Computed values

PBEsol run on Cu2GaInO4 (space group P-3m1, #164), neutral gallium antisite on the copper site, 32-atom cell, μ_i = μ_i(pure element) finished: formation energy = -0.12 eV
PBEsol run on Ga4Al4P7As (space group P3m1, #156), neutral phosphorus-site vacancy (site 3 of 7), 48-atom cell, μ_i = μ_i(pure element) (remark: doubtful) finished: formation energy = 3.44 eV
r²SCAN run on hexagonal-diamond Ge (space group P63/mmc, #194) finished: lattice constant a = 3.996 Å, lattice constant c = 6.601 Å, density = 5.286 g/cm³, mean distance to the nearest neighbour = 2.452 Å, mean distance from Ge to its 4 nearest neighbours = 2.456 Å; vs expt.: Ge (P63/mmc): a = 3.986, c = 6.577 Å (nanostructure, synchrotron X-ray diffraction); Ge (α, Fd-3m): density = 5.32 g/cm³
r²SCAN run on PtNi2CuAl6 (space group P3m1, #156), tin incorporated on the aluminum sublattice (next to 6 Ni), substituted fraction x = 1/18 finished: density of states within about 0.4 eV of the Fermi level = 0.199 states/eV per atom
r²SCAN+D3(BJ) run on chalcopyrite CuGaSe2(110) (space group I-42d, #122), film 4.0 angstroms in thickness finished: electron affinity = 3.61 eV; vs expt.: CuGaSe2 (I-42d): electron affinity = 4 eV
PBE run on HfAl, (11-20) film, about 8 Å thick, with Mn for the outermost Al finished: net magnetic moment = 0.51 μB/atom
MACE-MPA-0 (machine-learned potential) run on MgCd2ZnTe4 (space group I-4, #82) finished: volume = 34.4 Å³/atom
TPSS run on YLuTa2O8 (space group P2) finished: calculated widest gap near the Fermi level = 4.177 eV, calculated gap between filled and empty levels = 4.177 eV
optB88-vdW run on bcc Mo finished: density of states within about 0.4 eV of the Fermi level = 0.695 states/eV per atom
GLLB-SC run on ZnTe(110) (space group F-43m, #216), film 6.6 angstroms in thickness finished: calculated band gap = 2.90 eV; vs expt.: bulk ZnTe (F-43m): band gap = 2.26 eV (bulk)
PBEsol run on Y2TeO6(10-11) (space group R-3, #148), film 14.7 angstroms in thickness finished: electron affinity = 3.13 eV
r²SCAN run on TaNbN (space group P31m, #157), boron incorporated on the nitrogen sublattice (site 2 of 2), substituted fraction x = 1/9 finished: lattice constant a = 5.326 Å, lattice constant c = 4.965 Å, mean distance from the doped site to its 6 nearest neighbours = 2.198 Å, change in volume per atom = 1.142 %
WC run on K4IBr2Cl (space group I4/mmm, #139) finished: mean electron effective mass = 0.33 m_e
PBE run on Cd4Se3Te (space group Amm2) finished: density = 5.387 g/cm³, mean distance to the nearest neighbour = 2.707 Å, lattice constant a = 4.464 Å, lattice constant b = 8.922 Å, lattice constant c = 12.60 Å, mean distance from Se to its 4 nearest neighbours = 2.705 Å
LDA run on GaAlPSb(11-20) (space group P3m1, #156), film 4.1 angstroms in thickness finished: ionization energy = 5.65 eV
PBE run on LiPbN (space group P42/mmc) finished: volume = 17.3 Å³/atom